Ti4SnC2As in P-6m2, no. 187 by r2SCAN meta-GGA => DOS(EF) (with SOC) 0.29 per eV per atom
Pu3Pb in Pm-3m, no. 221 by r2SCAN meta-GGA => Pu 6d orbital occupancy per atom 2.1, normalized first moment of the occupied Pu 6d projected density of states about EF -1.98 eV, Pu 5f orbital occupancy per atom 5.4, normalized first moment of the occupied Pu 5f projected density of states about EF -1.22 eV, Pb 6s orbital occupancy per atom 1.2, normalized first moment of the occupied Pb 6s projected density of states about EF -8.89 eV
α-PbCl2-type MnF2 by r²SCAN+U => cell volume per atom 10.8 Å^3/atom [expt.: MnF2 (P42/mnm): volume 13.11 Å³/atom (diffraction)]
Hf2CoNi in Fm-3m, no. 225 by r2SCAN meta-GGA => bare Drude plasma energy 4.46 eV, lowest plasmon energy 18.04 eV, total solar absorptance of an opaque surface 45 %, light transmittance τv of a 10 nm layer 30 %, average interband ε₂ between 800 and 2500 nm 32